Computed values

compound & symmetry & theory & volume [A^3/atom] & experiment \\
\hline
NdTbO2(CN2) & P3m1 & DFT-r2SCAN & 15 & - \\
AgSe & Cmcm, no. 63 & r²SCAN+rVV10 & 24 & - \\
Sr₂CuO₂Se & P4/mmm, no. 123 & DFT-r2SCAN & 18 & - \\
CsTlPbF₆ & P312, no. 149 & DFT-r2SCAN & 23 & - \\
Ca2Rh3CuGe4 & P-4m2 & DFT-r2SCAN & 18 & - \\
Ti₃MoC₄ & I4/mmm, no. 139 & DFT-r2SCAN & 10 & - \\
Na3Ce2ScSe6 & C2/m & r²SCAN+rVV10 & 26 & - \\
LiSrCoF₆ & P2₁/c, no. 14 & r²SCAN+U & 13 & volume 13.10 Å³/atom (diffraction) \\